Computed values

Al₃CuNi₂ (space group P3̄m1, No. 164), keeping the Pd₂CuAl₃ lattice / HSE06 / average DOS within approximately ±0.2 eV of the Fermi level 0.215 states/eV per atom
Al3GaSb2Bi2 (space group Fmm2), -2% uniaxial strain along [010] / PBEsol (remark: doubtful: the gap is so narrow that the bands may be crossed or inverted) / calculated bandgap 0.07 eV
ordered Sn₀.₂Ge₀.₈ (space group Imma, No. 74), under biaxial strain of -1.2% in the (100) plane / r2SCAN+rVV10 / average DOS within approximately ±0.2 eV of the Fermi level 0.022 states/eV per atom / E_strain 3.123 meV per atom / average in-plane normal stress (+ tensile, − compressive) -1.733 GPa
InGa3P2Sb2 (space group Pm), -4.5% uniaxial strain along [100] / SevenNet-l3i5 (machine-learned potential) / lowest ω_opt(Γ) (< 0 if imaginary) 36.58 cm-1
I₆Na₂Pt (space group R3̄, No. 148) / rVV10 / lowest ω_opt(Γ) (< 0 if imaginary) 35.99 cm-1
ordered HgS₀.₁₂₅Se₀.₈₇₅ (space group P3m1, No. 156) / r2SCAN / mass density 7.800 g/cc / average nearest-neighbor distance 2.655 Å / cell parameter a 4.349 Å / c-axis lattice parameter 28.46 Å / average distance from the Hg site to its 4 nearest neighbors 2.665 Å
Ba₂O₆PtTi (space group Fm3̄m, No. 225) / r2SCAN / polycrystalline shear modulus in the Voigt-Reuss-Hill approximation 97.72 GPa / Hill-averaged Young's modulus 248.1 GPa / C11 307.7 GPa / C12 115.2 GPa / C44 98.70 GPa
B2 CoFe (space group Pm3̄m, No. 221) / PBEsol / average DOS within approximately ±0.2 eV of the Fermi level 0.793 states/eV per atom / average Fermi velocity 3.716 10⁵ m/s / spin polarisation near the Fermi level -59.91 % / largest on-site spin moment 2.775 μB; vs measured: ordered moment = 2.9 μB (for Fe, ordered alloy, neutron diffraction and magnetometer)
Au₄Ti (space group I4/m, No. 87) / PET-OMAD-S (machine-learned potential) / mean atomic volume 16.5 Å³/atom
1T-Se₂Ta, +1% axial strain in the [11̄00] direction / r2SCAN+D3(BJ) / cell parameter a 3.506 Å / c-axis lattice parameter 6.266 Å / mass density 8.485 g/cc / average nearest-neighbor distance 2.591 Å / shortest Ta–X distance (X in the first shell) 2.591 Å / maximum distance from Ta to its first-shell neighbors 2.596 Å; vs measured: unstrained Se2Ta (1T, P-3m1): a = 3.477, c = 6.272 Å, density = 8.569 g/cm³
Br₅GaH₂ (space group P1, No. 1) / HSE06+D3(BJ) / formation energy from the elements -0.76 eV atom⁻¹
4H-Ag (space group P6₃/mmc, No. 194), under biaxial strain of -1% in the (0001) plane / r2SCAN-L / calculated bandgap 0.00 eV; vs measured: unstrained Ag (phase not stated): band gap = 0 eV (a metal, no gap)
AgAu₂In (space group P4/mmm, No. 123) / AM05 / formation energy from the elements -0.11 eV atom⁻¹
BiK₂SSe₃Y (space group Pm, No. 6) / PBEsol (remark: doubtful) / electron band mass 0.33 m_e
L21 Co₂ScSn, at 15 gigapascals / HSE06 / average DOS within approximately ±0.2 eV of the Fermi level 0.758 states/eV per atom / spin polarisation near the Fermi level -56.16 % / largest on-site spin moment 1.407 μB; vs measured: Co2ScSn (Fm-3m) at ambient pressure: ordered moment = 0.55 μB (for Co, magnetization at 5 K)
NaPbSb (space group F-43m) / PBEsol / C11 38.71 GPa / C12 26.56 GPa / C44 -4.33 GPa